Computed values

shandite Ni3S2Sn2 was studied in PW91, where its formation energy equals -0.37 eV/atom.

TaWMoRh intermetallic (F-43m, no. 216) was studied in MACE-MPA-0 (machine-learned potential), where its formation energy equals -0.06 eV/atom.

Mo2AsP (P-6m2) was studied in r²SCAN, where its formation energy equals -0.49 eV/atom.

Li4IBr3 (Pm-3m) was studied in PBEsol, where its formation energy equals -1.58 eV/atom.

Ge2LaSi2 (P-3m1, no. 164) was studied in r²SCAN, where its formation energy equals -0.24 eV/atom.

Within LDA, lithium copper gallium telluride (LiCuGa2Te4) (I-4, no. 82) is found to have a formation energy of -0.41 eV/atom.

tantalum molybdenum nitride (Ta2MoN3) (P-6, no. 174) was studied in PBEsol, where its formation energy equals -0.97 eV/atom.

Within WC, tantalum vanadium nitride (TaVN2) (Imm2, no. 44) (remark: doubtful: it includes the strain energy of another functional's geometry) is found to have a formation energy of -1.34 eV/atom.

LuTl3 intermetallic (Pm-3m, no. 221) was studied in r2SCAN+rVV10 (remark: doubtful: it includes the strain energy of another functional's geometry), where its formation energy equals -0.21 eV/atom.

Within PET-OMAD-S (machine-learned potential), HfPd2 (I4/mmm) is found to have a formation energy of -0.81 eV/atom.

LiGaGe (F-43m) was studied in PBEsol, where its formation energy equals -0.29 eV/atom.

calcium aluminum carbide (CaAl2C2) (P-3m1, no. 164) was studied in PBE (remark: doubtful: it includes the strain energy of another functional's geometry), where its formation energy equals -0.25 eV/atom.

iridium platinum silicide (IrPtSi2) (P4/mmm, no. 123) was studied in PBEsol, where its formation energy equals -0.30 eV/atom.

Within PBEsol, BCNbV (P3m1, no. 156) is found to have a formation energy of -0.57 eV/atom.

Within PBE, indium gallium nitride (In2GaN3) (P-3m1, no. 164) is found to have a formation energy of 0.26 eV/atom.

AgCuSn2 (P-3m1) was studied in PBE, where its formation energy equals 0.00 eV/atom.

sodium tin silicide (NaSnSi) (P4/nmm, no. 129) was studied in PBEsol, where its formation energy equals 0.07 eV/atom.

Within MACE-MPA-0 (machine-learned potential), AlRh intermetallic (P3m1, no. 156) is found to have a formation energy of -0.41 eV/atom. Measurements on AlRh (Pm-3m) find a formation enthalpy of -212.7 kJ/mol, or -1.102 eV/atom (powder, direct synthesis calorimetry).

wurtzite InSb (relaxed from Cmc2_1) was studied in PBE, where its formation energy equals -0.12 eV/atom. Experiment gives InSb (zincblende, F-43m) a formation enthalpy of -30.5 kJ/mol (300 K).

Within r²SCAN, CN3Zr4 (P4/mmm, no. 123) is found to have a formation energy of -1.75 eV/atom.

Within r²SCAN, Ti2CuAl intermetallic (P4/mmm, no. 123) is found to have a formation energy of -0.27 eV/atom.

Within r²SCAN, CN2Nb2Ti (P-6m2, no. 187) is found to have a formation energy of -1.06 eV/atom.

Within PBE, defect chalcopyrite Ga2HgTe4 is found to have a formation energy of -0.30 eV/atom.

Within PET-OMAD-S (machine-learned potential), Be2AlRh3 intermetallic (P-3m1, no. 164) is found to have a formation energy of -0.78 eV/atom.

yttrium scandium gallium nitride (YScGaN3) (P3m1, no. 156) was studied in PBEsol, where its formation energy equals -1.30 eV/atom.

Within PBEsol, calcium tin nitride (CaSnN2) (R-3m, no. 166) is found to have a formation energy of 0.03 eV/atom.

Within SevenNet-0 (machine-learned potential), AsAuGaP (P3m1, no. 156) (remark: doubtful: it relaxed to a cell whose proportions differ from the given one's by over 8%) is found to have a formation energy of -0.15 eV/atom.

CCdS3 (R-3c, no. 167) was studied in PBE, where its formation energy equals 0.00 eV/atom.

Within LDA, half-Heusler GePtTi is found to have a formation energy of -0.90 eV/atom.

Within r²SCAN, CN2Ti2V (P3m1, no. 156) is found to have a formation energy of -1.46 eV/atom.

Within LDA, IrCu intermetallic (P4/mmm, no. 123) is found to have a formation energy of 0.30 eV/atom.

CHf2N2Nb (P3m1, no. 156) was studied in PET-OMat-S (machine-learned potential), where its formation energy equals -1.37 eV/atom.